Crystal	Symmetry	Case	Functional	Mean atomic volume [Å³ per atom]	expt.
Hf2ZrTiO8	C222	+1.2% biaxial strain in the (001) plane	PBE	13.7	-
MgFeCr4O8	Imm2	+0.75% uniaxial deformation along [100]	SevenNet-0 (machine-learned potential)	11.1	-
Sn	P63/mmc	-	PBE	36.7	Sn (I41/amd): volume 27.06 Å³/atom (298 K, diffraction)
Al4Se3S	P3m1	-	r2SCAN+D3(BJ)	24.1	-